CuInSe2 in C2/m, No. 12 | PET-MAD-S 1.6 (machine-learned potential) (remark: doubtful; without LO-TO splitting) | highest Γ-point phonon frequency: 173 1/cm; vs experiment: CuInSe2 (I-42d): highest zone-centre phonon 212 cm⁻¹ (unpolarised far-infrared reflectivity)
ThGeSe in I4/mmm | PET-OMat-S (machine-learned potential) | volume: 24.4 Å³ per atom
zinc-blende BP, -3% (001) biaxial strain | GFN1-xTB (tight binding) (remark: without LO-TO splitting) | highest Γ-point phonon frequency: 820 1/cm; vs experiment: unstrained BP (zinc blende, F-43m): highest zone-centre phonon 794 cm⁻¹ (300 K, Raman scattering)
TiSnSe4 in P3m1, P3m1 order with 0% unlike pairs | rVV10 (remark: doubtful: the gap is so narrow that the bands may be crossed or inverted) | computed band-gap energy: 0.03 eV
CdBe4STe4 in Imm2, No. 44 | PBEsol | computed band-gap energy: 2.27 eV
PbGeSe3 in P3m1, +3% biaxial strain in the (0001) plane | rVV10 | average DOS within approximately ±0.2 eV of the Fermi level: 0.506 states/eV per atom | E(ε) − E(0): 7.452 meV/atom | average in-plane stress (tensile positive): 1.557 GPa
GaAs in P6_3/mmc, No. 194 | r2SCAN | volume: 19.1 Å³ per atom; vs experiment: GaAs (F-43m): volume 22.59 Å³/atom (diffraction)
Sc2GaN3 in Immm | PBE | electron effective mass: 0.39 m_e
GeSi7 in P-43m, No. 215, -3.6% (001) biaxial strain | Tersoff (force field) | softest optical mode frequency at q = 0 (negative if unstable): 189.1 1/cm
WS2 in P21/c, -2% uniaxial strain along [001] | PBEsol | a-axis length: 6.065 angstrom | b lattice parameter: 5.990 angstrom | unit cell dimension c: 6.059 angstrom | theoretical density: 8.308 g/cm3 | average nearest-neighbor distance: 2.348 angstrom | shortest S–neighbor distance in the first coordination shell: 2.319 angstrom; vs experiment: unstrained WS2 (P63/mmc): density 7.4 g/cm³
La2FeScO6 in P4/mmm, No. 123, at the lattice parameters of La2FeAlO6 | PBE | magnetic moment: 0.22 Bohr magnetons per atom
ZrSnO4, sheet | LDA | E_vac − E_CBM: 5.59 eV
Ba2SbTaO6 in P4/mmm, No. 123 | PBEsol | volume: 14.9 Å³ per atom
ZrGa2-type TiAl2, -2.4% (001) biaxial strain | r2SCAN | computed band-gap energy: 0.00 eV
TiReSe4 in P-6m2, No. 187, pressurized to 1 GPa | PBE+D3(BJ) | average DOS within approximately ±0.2 eV of the Fermi level: 0.754 states/eV per atom | degree of spin polarisation around E_F: 23.82 %
V2Cd10Al3 in Pnnm, No. 58 | PBE | heat of formation: 0.21 eV per atom